## CuGaP (space group Pmm2), no spin
r2SCAN+rVV10 results
mean atomic volume: 17.1 A^3/atom

## FeF3 (space group P2221)
r2SCAN+U results
bulk elastic modulus: 101 GPa
observed: FeF3 (R-3c): bulk modulus = 14 GPa (time-of-flight neutron powder diffraction to 8.28 GPa)

## BaGa5Si3 (space group P21/m)
r2SCAN meta-GGA results
formation energy: -0.24 eV/atom

## CmSI (space group R-3m)
r2SCAN+rVV10 results
shear modulus G: 11 GPa
modulus of elasticity in tension: 29 GPa

## Cu2ZnO2 (space group P212121)
r2SCAN+rVV10 results
magnetic moment per atom: 0.00 μB/atom

## In4WO5 (space group P-1)
r2SCAN meta-GGA results
magnetic moment per atom: 0.00 μB/atom

## Mn3PtAs2 (space group I-42d)
r2SCAN meta-GGA results
calculated bandgap energy: 0.00 eV

## MoO (space group P-1)
r2SCAN meta-GGA results
calculated bandgap energy: 0.54 eV

## PtSc2ZrO6 (space group Cm)
r2SCAN meta-GGA results
magnetic moment per atom: 0.00 μB/atom

## Mn4(SeO3)3(TeO3) (space group Pm)
r2SCAN+U results
shear modulus G: 42 GPa
modulus of elasticity in tension: 108 GPa

## BaFe(AsO4)2 (space group C2/m)
r2SCAN+U results
stabilization energy of the most stable spin configuration found, collinear or not, relative to the trial's own configuration: 0.0 meV per magnetic atom
stabilisation energy of non-collinear magnetic order at fixed crystal structure: 0.0 meV per magnetic atom
energy gain of noncollinear order over the lowest collinear state: 0.0 meV per magnetic atom
stabilisation energy of non-coplanar magnetic order with respect to the lowest-energy planar or collinear order: 0.0 meV per magnetic atom
E_FM − E_min (minimum over collinear and non-collinear orders): 11 meV per magnetic atom
μ₀M (noncollinearity allowed): 0.00 T

## CaTi2Te5 (space group C2/m)
r2SCAN meta-GGA results
mean atomic volume: 29.6 A^3/atom